We ran evGW0 on AgLaOSe [P4/nmm, #129] and found that its calculated band gap is 2.50 eV.
We ran HSE06+D3 on HgCdO$_2$ (mercury cadmium oxide) [C2/m, #12] and found that its calculated band gap is 2.06 eV.
We ran hybrid DFT (HSE06) on Zn$_8$PtTe$_7$ (zinc platinum telluride) [F$\bar{4}$3m, #216] and found that its calculated band gap is 1.25 eV.
We ran GW (G0W0@r2SCAN) on N$_{24}$Si$_{17}$Ti [Pm, #6] (start: r²SCAN) and found that its calculated band gap is 4.21 eV.
When BaMn$_2$Sb$_2$ (barium manganese antimonide) [I4/mmm, #139] is calculated with r2SCAN+rVV10, the calculated band gap is 0.47 eV. As measured, it has a band gap of 0.41 eV (tetragonal ThCr2Si2-type, four-probe electrical resistivity).
When B$_6$O$_{12}$SeZn$_4$ [I$\bar{4}$3m, #217] is calculated with hybrid DFT (HSE06), the calculated band gap is 6.20 eV. In experiments on B6O12SeZn4 (I-43m), the band gap is 4.42 eV (optical).
We ran DFT (r2SCAN) on Co4Sc3Cr2V3O16 [P1] and found that its calculated band gap is 0.50 eV.
We ran DFT (r2SCAN) on C$_6$Sb$_5$Zr$_8$ [P2/m, #10] and found that its calculated band gap is 0.00 eV.
We ran hybrid DFT (HSE06) on Sr5Nb4O15 [P-3c1] and found that its calculated band gap is 4.39 eV. Experiment gives it an optical gap of 4.04 eV (at an unstated temperature, from the onset of diffuse reflectance, on a powder).
We ran HSE06+D3 on Cu$_2$Rb$_2$STe [Pmma, #51] and found that its calculated band gap is 1.83 eV.
We ran DFT (r2SCAN) on Co$_4$IrPt$_4$ intermetallic [Cmcm, #63] and found that its calculated band gap is 0.00 eV.
When BaGeMgO$_4$ [P6$_3$, #173] is calculated with DFT (r2SCAN), the calculated band gap is 4.41 eV.
We ran DFT (r2SCAN) on PaGa$_3$ intermetallic [P6$_3$/mmc, #194] and found that its calculated band gap is 0.00 eV.
When Na2ThOs4Si2P2 [Immm] is calculated with DFT (r2SCAN), the calculated band gap is 0.00 eV.
When BaO$_4$SiSr [P2$_1$2$_1$2$_1$, #19] is calculated with hybrid DFT (HSE06), the calculated band gap is 6.63 eV.
We ran r2SCANh on half-Heusler ScAuSn [F-43m] and found that its calculated band gap is 0.53 eV.
We ran hybrid DFT (HSE06) on GeN$_6$Sr$_7$ [Pbcn, #60] and found that its calculated band gap is 2.15 eV.
We ran DFT (r2SCAN) on Bi$_2$Mo$_3$O$_{12}$ (bismuth molybdenum oxide) [Pbcn, #60] (treated as non-magnetic) and found that its calculated band gap is 3.57 eV. Measurements on Bi2Mo3O12 (P21/c) find a band gap of 2.88 eV.
We ran r2SCAN0 on Ba26TmO26N [I4mm] (remark: 4f levels left out) and found that its calculated band gap is 3.05 eV.
When H$_6$MgS$_{16}$Sc$_8$ [C2, #5] is calculated with hybrid DFT (HSE06), the calculated band gap is 2.79 eV.
We ran HSE06+D3 on Cd2Zn2Te3Se [C2] and found that its calculated band gap is 1.86 eV.
When Cd$_4$ZnTe$_5$ (cadmium zinc telluride) [I$\bar{4}$, #82] is calculated with r2SCAN+rVV10, the calculated band gap is 1.28 eV. Experiment gives Cd4ZnTe5 (alloy, F-43m) a band gap of 1.57 eV (300 K, optical transmission cut-on).
When InPaO$_4$ (indium protactinium oxide) [C2/c, #15] is calculated with hybrid DFT (HSE06), the calculated band gap is 4.56 eV.
When NbVO5 [Pnma] is calculated with r2SCAN+rVV10, the calculated band gap is 2.33 eV.